Calculated properties

gamma-brass Co₂Zn₁₁ was studied in DFT-r2SCAN, where its formation energy equals -0.07 eV per atom. Within DFT-r2SCAN, LiGd₃SiS₇ in P6₃ is found to have an electron effective mass of 1.40 electron masses. Mg₅IrAg₄ in P4/mmm was studied in DFT-r2SCAN, where its elastic constant (C11) equals 117 GPa, its elastic constant (C12) equals 65.5 GPa, its elastic constant (C13) equals 72.8 GPa, its elastic constant (C33) equals 83.7 GPa, its elastic constant (C44) equals 60.9 GPa and its elastic constant (C66) equals 60.2 GPa. SrCa₂Pt₂ in P4/mbm was studied in DFT-r2SCAN, where its absorption of a small sphere in water (400 to 700 nm) equals 22 μm²/μm³ and its absorption of a small sphere in water (700 to 1350 nm) equals 6.6 μm²/μm³. Rh₄Ga₃Sn in I4/mmm was studied in DFT-r2SCAN, where its formation energy equals -0.60 eV per atom. MgB₂S₄O₁₆ in C2/c was studied in r2SCAN shifted to the HSE06 gap, where its onset of direct absorption at 1 per μm equals 9.23 eV, its calculated onset above band gap equals 0.72 eV, its onset of direct absorption at 10 per μm equals 9.86 eV, its direct absorption at 589 nm equals 0.00 per μm and its efficiency of an ideal solar cell 0.5 μm thick by direct absorption equals 0.0 %. Sc6MgAl2 in P42/mnm was studied in DFT-r2SCAN, where its mean Bader basin volume (Sc) equals 16.9 Å³, its mean Bader basin volume (Mg) equals 18.3 Å³ and its mean Bader basin volume (Al) equals 37.8 Å³. Tb₄Co₂C₃ in P2/m was studied in DFT-r2SCAN, where its mean Bader charge (Tb) equals 1.47 e, its mean Bader charge (Co) equals -0.19 e and its mean Bader charge (C) equals -1.83 e. Within DFT-r2SCAN, Sr2Ir3PdSn4 in P-4m2 is found to have an electrons per atom (filled shells, Sn 5p) of 2.8 and a band centre from the Fermi level (filled shells, Sn 5p) of -3.34 eV. Sc₆Ga₂ON in Fm3̄m was studied in DFT-r2SCAN, where its states at the Fermi level per eV per atom of its element (Sc 3d) equals 0.83, its states at the Fermi level per eV per atom of its element (Ga 4s) equals 0.00, its states at the Fermi level per eV per atom of its element (Ga 4p) equals 0.009, its states at the Fermi level per eV per atom of its element (O 2p) equals 0.033 and its states at the Fermi level per eV per atom of its element (N 2p) equals 0.019. Within DFT-r2SCAN, Mg2Ni3Zn in P63/mmc is found to have an interband ε2 (0.5 eV) of 69, an interband ε2 (0.75 eV) of 43, an interband ε2 (1 eV) of 40, an interband ε2 (1.25 eV) of 38, an interband ε2 (1.5 eV) of 27 and an interband ε2 (2 eV) of 16. Within DFT-r2SCAN, Ga3Al in Imm2 is found to have an electrons per atom (filled shells, Ga 4s) of 1.2, a band centre from the Fermi level (filled shells, Ga 4s) of -5.26 eV, an electrons per atom (filled shells, Ga 4p) of 1.9, a band centre from the Fermi level (filled shells, Ga 4p) of -4.46 eV, an electrons per atom (filled shells, Al 3p) of 1.8 and a band centre from the Fermi level (filled shells, Al 3p) of -4.86 eV. Within r2SCAN+rVV10, CsPbHoCl₆ in P312 is found to have an electrons per atom (filled shells, Cs 5p) of 6.0, a band centre from the valence band top (filled shells, Cs 5p) of -6.17 eV, an electrons per atom (filled shells, Pb 6s) of 2.0, a band centre from the valence band top (filled shells, Pb 6s) of -5.52 eV, an electrons per atom (filled shells, Pb 6p) of 1.2 and an electrons per atom (filled shells, Ho 5d) of 1.7. Within r2SCAN+rVV10, BaPb₃I₈ in R3̄m is found to have a field gradient Vzz (Ba) of -2.21 ×10²¹ V/m², a field gradient's asymmetry (Ba) of 0.00, a quadrupole coupling size (Ba) of 12.6 MHz and a highest NQR line (Ba) of 6.30 MHz. Within DFT-r2SCAN, Sr₂Ag₅Zn₂ in P4/mmm is found to have a plasma frequency of 5.41 eV, a rms Fermi velocity of 8.32 ×10⁵ m/s, a resistivity times mean free path of 14.7 ×10⁻¹⁶ Ω m², a lowest plasma frequency of 4.86 eV, a highest plasma frequency of 5.67 eV and a resistivity times mean free path along best axis of 13.7 ×10⁻¹⁶ Ω m². BaScHS₂ in P4/mmm was studied in DFT-r2SCAN, where its nearest neighbours (Sc–H) equals 2.07 Å, its nearest neighbours (Sc–S) equals 2.54 Å and its nearest neighbours (Ba–S) equals 3.27 Å. Within r2SCAN+U shifted to the HSE06 gap, CdGaCrO₄ in Imma is found to have an onset of direct absorption at 1 per μm of 4.26 eV, a calculated onset above band gap of 0.87 eV, an onset of direct absorption at 10 per μm of 4.65 eV, a direct absorption at 589 nm of 0.00 per μm and an efficiency of an ideal solar cell 0.5 μm thick by direct absorption of 0.1 %. Experimentally, LiCaBO3 (Pbca) has a volume of 10.30 Å³/atom (diffraction). Within DFT-r2SCAN, lithium calcium borate (LiCaBO₃) in Pbca is found to have a volume of 10.3 Å³ per atom. ZnCrN2 in Pna21 was studied in DFT-r2SCAN, where its states at the Fermi level equals 0.081 per eV per atom. cobalt carbodiimide (CoCN₂) in P6₃/mmc was studied in r2SCAN shifted to the HSE06 gap, where its refractive index at long wavelengths equals 2.33, its electronic permittivity equals 5.43, its refractive index at 589 nm equals 2.45, its birefringence at long wavelengths equals 0.927, its birefringence at 589 nm equals 1.018 and its Abbe number equals 13. Sr6Zn5 in Immm was studied in DFT-r2SCAN, where its log moment slope with log volume equals 3.24 and its hydrostatic bulk modulus equals 24.1 GPa. Within r2SCAN shifted to the HSE06 gap, RbNaO in P4/nmm is found to have an onset of direct absorption at 1 per μm of 3.81 eV, a calculated onset above band gap of 0.14 eV, an onset of direct absorption at 10 per μm of 4.52 eV, a direct absorption at 589 nm of 0.00 per μm and an efficiency of an ideal solar cell 0.5 μm thick by direct absorption of 0.2 %. Within DFT-r2SCAN, indium monoxide (InO) in I4/mmm is found to have an electrons per atom (filled shells, In 5s) of 0.8, a band centre from the valence band top (filled shells, In 5s) of -4.81 eV, an electrons per atom (filled shells, In 5p) of 1.0, a band centre from the valence band top (filled shells, In 5p) of -2.88 eV, an electrons per atom (filled shells, O 2p) of 4.9 and a band centre from the valence band top (filled shells, O 2p) of -3.24 eV. Within DFT-r2SCAN, CuMgF₅ in C2/c is found to have a largest spin moment within a sphere of 1.22 μB and a best other order less best altermagnet of -4.7 meV per magnetic atom. Cs3PbNp3S8 in R-3m was studied in r2SCAN+rVV10, where its formation energy equals -1.67 eV per atom. Sr₃Ni₂P₃ in Cmcm was studied in DFT-r2SCAN, where its mean Bader basin volume (Sr) equals 18.6 Å³, its mean Bader basin volume (Ni) equals 17.2 Å³ and its mean Bader basin volume (P) equals 25.8 Å³. Within r2SCAN+rVV10, CsPd2Bi in Pmmn is found to have a nearest neighbours (Pd–Bi) of 2.73 Å and a nearest neighbours (Cs–Pd) of 3.50 Å. Sc₅ZrIn₄ in Pmmm was studied in DFT-r2SCAN, where its site moments (Zr) equals 0.06 μB. Within r2SCAN+rVV10, TeSe2 in R-3m (remark: elastically unstable) is found to have an elastic constant (C11) of 74.3 GPa, an elastic constant (C12) of 19.1 GPa, an elastic constant (C13) of 5.0 GPa, an elastic constant (C33) of 30.6 GPa, an elastic constant (C44) of -4.4 GPa and an elastic constant (C14) of 0.9 GPa. Sr₂IrPdIn₄ in Amm2 was studied in DFT-r2SCAN, where its interband ε2 (0.5 eV) equals 58, its interband ε2 (0.75 eV) equals 37, its interband ε2 (1 eV) equals 22, its interband ε2 (1.25 eV) equals 27, its interband ε2 (1.5 eV) equals 20 and its interband ε2 (2 eV) equals 13. Al(SH)S in Cmc2₁ was studied in r2SCAN+rVV10, where its formation energy equals -0.84 eV per atom. ZrCoIrAl in F-43m was studied in DFT-r2SCAN, where its elastic constant (C11) equals 276 GPa, its elastic constant (C12) equals 144 GPa and its elastic constant (C44) equals 103 GPa.